Calculated properties

According to r²SCAN, a neutral H interstitial defect in Ge4 Ir3 La2 Rh1 in #115 (periodic cell with 30 atoms) has an electronic DOS in a window of about ±0.4 eV centered on the Fermi energy of 0.499 states/eV per atom.

At the PET-OMat-S (machine-learned potential) level, the (010) face of Al1 Ga3 N6 Sc2 in #65 (12.8-Å-thick slab) shows a surface energy of 0.73 J/m2.

At the LDA level, a (11-20) film of CoCu2Al (about 8 Å thick, with Sn for the outermost Al) shows a net magnetic moment μ of 0.28 μB per atom.

According to PBEsol, Ag1 Cd1 Rb1 Se2 in #119 has a K$_{0}$ of 28 GPa.

According to PBEsol, Cd1 Hg2 Se5 Zn2 in #119 has a C$_{44}$ of 26.04 GPa, an isotropic Poisson ratio (VRH) of 0.351, a longitudinal wave speed c$_{L}$ in a polycrystal of 3.494 km/s, a S-wave velocity of the polycrystalline material of 1.672 km/s and an elastic Debye temperature θ$_{D}$ of 189.1 K.

At the RS-DDH level, monoclinic SrNb$_{2}$O$_{6}$ shows a theoretical widest gap in the density of states around E$_{F}$ of 4.911 eV and a theoretical occupied-unoccupied gap of 4.911 eV. Experimentally, it has a band gap of 4.18 eV (powder, UV-vis diffuse reflectance absorption edge).

At the BEEF-vdW level, the (100) surface of MnCu4S5 in I-4 (12.1 Å film) (remark: doubtful: it includes the strain energy of another functional's geometry) shows a surface energy of 0.63 J/m2.

At the PBEsol level, Cu1 Ni4 Sn1 in #12 shows an electronic DOS in a window of about ±0.2 eV centered on the Fermi energy of 0.823 states/eV per atom.

At the PET-MAD-S 1.6 (machine-learned potential) level, the (11$\bar{2}$0) face of Ba1 Pt1 Si1 Sr1 in #160 (8.5-Å-thick slab) shows a surface energy of 0.62 J/m2.

According to HSE06, Al4 Nb1 Ru5 in #123 has a theoretical E$_{gap}$ of 0.00 eV.

At the r²SCAN level, a (001) film of Hf1 O8 Ti2 V1 (~10 Å thick, indexed on the ordered crystal's axes) shows a work function φ of 5.82 eV.

According to r²SCAN, Co1 Mo2 Ru5 in #123 has an atomic volume of 13.6 Å3/atom.